Calculated properties

formula & symmetry & theory & result & experimental value \\
\hline
cubic LaPd$_4$Sn$_{12}$ & Im-3 & Eliashberg theory (on r²SCAN's linear response, with PBEsol's spin-orbit correction) & r2SCAN electronic specific heat coefficient γ, including any spin-orbit correction 30.16 mJ/(mol K²); anisotropic Eliashberg T$_c$ (r2SCAN, with any spin-orbit correction) 2.2 K; λ 0.71; superconducting T$_c$ within the isotropic approximation to Eliashberg theory 2.2 K; r2SCAN pairing gap variation over the Fermi surface, with spin-orbit correction if any 10 %; London magnetic penetration depth of the defect-free crystal (r2SCAN plus any SOC correction) 85 nm & - \\
trigonal Hg$_2$Tl$_7$ & P-3m1 & r²SCAN+rVV10 & ΔH$_f$ 0.0 eV/atom & - \\
rhombohedral Ca$_3$GeN$_3$ & R-3 & G0W0 with spin-orbit coupling & calculated band gap 1.5 eV & - \\
Ni2Si & P-62m & DFT (r2SCAN) & cell volume per atom 11 Å^3/atom & Ni2Si (P63/mmc): volume 10.22 Å³/atom (diffraction) \\
monoclinic KLiTiF$_6$ & P2$_1$/c & DFT (r2SCAN) & ΔH$_f$ -3.5 eV/atom & - \\
rhombohedral Y$_2$CO & R-3m & hybrid DFT (HSE06) & calculated band gap 0.4 eV & - \\
tetragonal Sc$_5$Ga$_2$Sb & I4/mcm & r²SCAN+rVV10 & shear modulus μ 45 GPa; E-modulus 113 GPa & - \\
cubic MnPt$_7$ & Fm-3m & DFT (r2SCAN) & ρ 19.44 g cm⁻³; formation energy with respect to competing phases -2 meV atom⁻¹; E$_{coh}$ per atom 5.62 eV/atom; DOS(E$_F$) 1.15 per eV per atom & - \\
monoclinic Co$_2$Ir & Cm & DFT (PBEsol) & mean spin polarization of the phonon-limited electrical conductivity -26 %; maximum spin polarization of the phonon-limited current over all directions 57 %; magnitude of the mean spin polarization P of the phonon-limited conductivity 26 %; phonon-limited resistivity along the most conductive direction at 300 K 22.66 μΩ·cm & - \\
tetragonal Ga$_4$GeSb$_2$Se & I-42m & hybrid DFT (HSE06) & maximum directional lattice thermal conductivity κ$_{lat}$ at T = 300 K (BTE with HSE06 force constants) 8.59 W/mK & - \\
monoclinic K$_3$TiS$_3$ & C2/m & r²SCAN+rVV10 & ΔH$_f$ -1.5 eV/atom & - \\
carbon dioxide-III & - & hybrid DFT (HSE06) & calculated direct band gap 8.75 eV & - \\